Compound, Symmetry, Case, Theory, Remark, Result, measured
CuCo3, P-6m2, -, PBEsol, -, mean atomic volume 10.6 Å³/atom, -
CaFe2PAs, I4mm, -3% uniaxial strain along [100], LDA, -, mean atomic volume 14.3 Å³/atom, -
LN-type zinc metastannate, -, uniaxial [112̄0] strain of -1%, PBE0@PBE, -, computed direct band gap 3.808 eV, unstrained ZnSnO3 (R3c): band gap 3.4 eV
WNbS₃Te, No. 156, -, PBE+D3(BJ), -, mean NN distance 2.493 angstrom; lattice parameter along the a axis 3.252 angstrom, -
alpha-GeTe, R3m, -0.8% biaxial strain in the (11-20) plane, CHGNet 0.3.0 (machine-learned potential), -, mean atomic volume 27.1 Å³/atom, unstrained GeTe (Fm-3m): volume 27.16 Å³/atom (diffraction)
ordered In₀.₅Ga₀.₂₅Al₀.₂₅P, No. 160, uniaxial [112̄0] strain of -1.2%, PBE, -, effective mass of electrons 0.10 mₑ, -
ZrVW, No. 74, -, PBE, -, maximum distance from V to its first-shell neighbors 2.662 angstrom, -
KTaS₃, No. 160, at 2 GPa, PBEsol, -, mean atomic volume 21.9 Å³/atom, -
YLuAl₂O₆, No. 164, +1% (0001) biaxial strain, PBE, -, lattice parameter along the a axis 3.453 angstrom; cell parameter along the c axis 11.37 angstrom; ρ 5.857 g/cm3; mean NN distance 1.938 angstrom; minimum first-shell coordination distance d_min of O 1.817 angstrom; maximum distance from O to its first-shell neighbors 1.993 angstrom, -
Ag2MnSn, Fm-3m, -, PBEsol, -, ρ 9.193 g/cm3; mean NN distance 2.837 angstrom; lattice parameter along the a axis 6.552 angstrom; ⟨d⟩ from the Ag site to its 8 NNs 2.837 angstrom, -
zinc-blende cadmium telluride, No. 216, uniaxial [001] strain of -1%, GW (G₀W₀@PBE), -, computed direct band gap 1.245 eV, "unstrained CdTe (cubic, F-43m): band gap 1.45 eV"
Li₂NbBiO₆, No. 146, "R3 ordering, 54% unlike pairs", PBE, doubtful: it includes the strain energy of another functional's geometry, ΔEf -1.79 eV per atom, -